crystal, symmetry, system, method, remark, result, measured
HgGa4P4Se, "R3m, No. 160", (0001) in-plane biaxial strain of -0.75%, r2SCAN+D3(BJ), -, volume 21 Å³/atom, -
HfTi2Fe3Al6, "Imm2, No. 44", with the lattice vectors of HfTi2Ru3Al6, r2SCAN, -, mean distance to the nearest neighbour 2.634 Å; mean distance from the Fe site to its 14 nearest neighbours 2.855 Å, -
CaZn2GeSi, "I-4m2, No. 119", -, LDA, -, lowest optical phonon at the zone centre (negative if imaginary) -44.26 cm⁻¹, -
Rh3PdGa2, "P-3m1, No. 164", -, PBEsol, -, lowest optical phonon at the zone centre (negative if imaginary) 107.9 cm⁻¹, -
Sn2Si3, Cm, -, r2SCAN+rVV10, doubtful: the gap is so narrow that the bands may be crossed or inverted, calculated band gap 0.1 eV, -
boron sulfide, "Cmc21, No. 36", -0.5% uniaxial deformation along [100], r2SCAN, -, volume 14 Å³/atom, unstrained B2S3 (P21/c): volume = 20.04 Å³/atom (diffraction)
TiSn, "P63/mmc, No. 194", -, HSE06, without LO-TO splitting, highest zone-center phonon 269 cm-1, -
Hf3SiC, "Pm-3m, No. 221", -, PBEsol, -, formation energy -0.4 eV/atom, -
Cs5AuO2Te, "P4/mmm, No. 123", -, HSE06, -, formation energy -1.0 eV/atom, -
magnesium gallium selenide, "P-42m, No. 111", -, LDA, -, hole mass (harmonic mean over directions) 0.774 m_e, -
PbSi7C8, "P-4m2, No. 115", -, r2SCAN, -, lowest optical phonon at the zone centre (negative if imaginary) 84.31 cm⁻¹; mean lattice thermal conductivity at 300 K 136.8 W/(m K); lattice thermal conductivity across the c axis at 300 K 188.1 W/(m K); lattice thermal conductivity along the c axis at 300 K 34.44 W/(m K); mean lattice thermal conductivity at 300 K with a single isotope of each element 151.4 W/(m K), -
scandium(III) sulfide, "R-3, No. 148", at p = 0.5 GPa, r2SCAN, -, change in volume -0.739 %, -
Zr6ZnSn, "Pm-3, No. 200", -, SG4, -, formation energy -0.3 eV/atom, -
MgBi2O6, P42/mnm, +0.5% biaxial strain in the (001) plane, r2SCAN, -, "energy relative to the unstrained cell 0.433 meV/atom; mean in-plane stress, positive in tension 1.093 GPa", -
VOsSb, "F-43m, No. 216", -, PBEsol, -, longitudinal speed of sound in a polycrystal 4.918 km/s; transverse speed of sound in a polycrystal 2.216 km/s; elastic Debye temperature 283.1 K, -
Cd4ZnSe5, "I-4m2, No. 119", -, LC-ωPBE, -, calculated band gap 6.2 eV, -
MgHg3S4, "I-42m, No. 121", -, mBJ, -, calculated smallest direct gap 1.550 eV, -
Zr3Pd4Bi2As2, "I-42m, No. 121", -, HISS, -, electron effective mass 0.24 m_e, -
BaWF6, "Fm-3m, No. 225", +1% uniaxial deformation along [001], SevenNet-l3i5 (machine-learned potential), -, volume 25 Å³/atom, -
Ga4BP5, "R3m, No. 160", -, r2SCAN, -, volume 19 Å³/atom, -
Ba2SnTe3, P-3m1, -, LDA, -, calculated band gap 1.3 eV, -
RbMoTeO6, "P312, No. 149", +0.5% uniaxial deformation along [0001], WC, -, calculated band gap 0.0 eV, -
AcAgOTe, "P4/nmm, No. 129", -, r2SCAN, -, electron effective mass 0.21 m_e, -
BeGaB, "F-43m, No. 216", -, vdW-DF2, -, Poisson's ratio (Hill average) 0.286; longitudinal speed of sound in a polycrystal 6.662 km/s; transverse speed of sound in a polycrystal 3.647 km/s; elastic Debye temperature 547.5 K, -